KAsH₂ (Cm, #8) by DD-r2SCANH with spin-orbit coupling → E_g^dir − E_g (DD-r2SCANH) 0.00 eV
Sc₃AlO (P6₃/mmc, #194) by r2SCAN+rVV10 → cell volume per atom 17 Å3/atom
beta-mercury(II) sulfide (F4̄3m, #216) by r2SCAN+rVV10 → mass density 7.54 g/cm³, energy above the convex hull of competing phases 42 meV per atom, E_coh 2.11 eV atom⁻¹ [experimental value: density = 7730 kg/m³ (β, 298 K), cohesive energy = 95 kcal/mol, or 2.06 eV per atom (four-coordinate structure)]
Rb₃AuPb₄H₂ (P4̄m2, #115) by r2SCAN+rVV10 → magnetic moment 0.0 μB/atom
KBiO₂ (Cm, #8) by r2SCAN → maximum thickness-extensional electromechanical coupling coefficient k_t² 45.6 %, largest e_33 over all crystal orientations 4.49 C/m²
CsLiMoO4 (I-4) by DD-r2SCANH with spin-orbit coupling → E_g^dir − E_g (DD-r2SCANH) 0.13 eV
B5C2N5 (P3m1) by LDA → absorption length at 30.4 nm (TDDFT) 27.0 nm, absorption length at 58.4 nm (TDDFT) 4.6 nm, R(30.4 nm) from TDDFT 3.29 %, R(58.4 nm) from TDDFT 33.0 %
Hg₂Mo₂O₇ (P1̄, #2) by r2SCAN → calculated bandgap 2.1 eV
La₃Pt₄Ge₁₆ (I4/mmm, #139) by r2SCAN → magnetic moment 0.0 μB/atom
ordered BiI₂.₅Cl₀.₅ (Cm, #8) by r2SCAN+rVV10 → mass density 5.40 g/cm³, energy above the convex hull of competing phases 14 meV per atom, E_coh 2.33 eV atom⁻¹
K₂OsO₂Cl₄(301) slab (I4/mmm, #139) by r2SCAN+rVV10 → specific surface energy 0.2 J m⁻²
RbGaBr₂F₂ (P4/mmm, #123), temperature: 300 by Boltzmann equation in PET-MAD, on a structure that the potential relaxed and DFT didn't → direction-averaged lattice thermal conductivity at 300 K from the phonon BTE with a machine-learning interatomic potential 3.22 W/mK, lattice thermal conductivity (LTC) along the highest-LTC direction, MLFF-based BTE, 300 K 3.83 W/mK, Boltzmann-transport lattice thermal conductivity κ_l along the poorest-conducting direction at 300 K from a machine-learned force field 1.99 W/mK, ratio of maximum to minimum directional lattice thermal conductivity at 300 K from the Boltzmann transport equation with a machine learning interatomic potential 1.92, average lattice thermal conductivity without isotope scattering at 300 K from the Boltzmann transport equation with a machine-learned interatomic potential 3.24 W/mK, avg. phonon linewidth/frequency (300 K, BTE, ML potential) 3.3 %
NaSbP2S6 (P21) by r2SCAN → magnetic moment 0.0 μB/atom
BiAlO3 (R3m) by r2SCAN (remark: without LO-TO splitting) → ω_max(Γ) 663 cm-1
laurionite (lead chloride hydroxide) by r2SCAN → cell volume per atom 18 Å3/atom [experimental value: volume = 17.33 Å³/atom (diffraction)]
SmAsO4 (I41/a) by PBEsol → constant-volume pressure rise per kelvin at 300 K from DFT-PBEsol 3.09 MPa/K